According to HISS, Cs3As (cesium arsenide) [P63cm] (using the r2SCAN-rVV10 relaxed structure) has a computed least direct gap of 0.86 eV.
According to PBE0, LiYF4 (lithium yttrium fluoride) [I41/a] (structure from r2SCAN relaxation) has a computed least direct gap of 11.10 eV. Experimentally, LiYF4 (I41/a) has a band gap of 10.48 eV.
At the evGW0 level, rock-salt PbSe (using the r2SCAN-rVV10 relaxed structure) shows a computed least direct gap of 0.93 eV. Experiment gives it a smallest direct gap of 0.29 eV (rocksalt, 300 K).
At the r2SCAN0 level, Pb3O4 [P42/mbc] shows a computed least direct gap of 3.23 eV.
According to GLLB-SC, CsCuS6 (cesium copper sulfide) [P-1] (using the r2SCAN-rVV10 relaxed structure) has a computed least direct gap of 2.13 eV. Measurements on it find a band gap of 2.2 eV.
According to HSE, Ag3CuS2 [I41/amd] (on the r2SCAN structure) has a computed least direct gap of 0.96 eV. Experiment gives it an optical gap of 1.05 eV (at room temperature, by diffuse reflectance, on a powder).
According to HSEsol, YAB (YAl3B4O12) [R32] has a computed least direct gap of 7.41 eV. In experiments on it, the optical gap is 7.5 eV (ultraviolet transmission cutoff).
According to vdW-DF2, NaH3Se2O6 [P21/c] has a computed least direct gap of 3.89 eV. Experiment gives NaH3Se2O6 (P21/c) an optical gap of 4.9 eV (single crystal, 298 K, approximate value, optical absorption edge).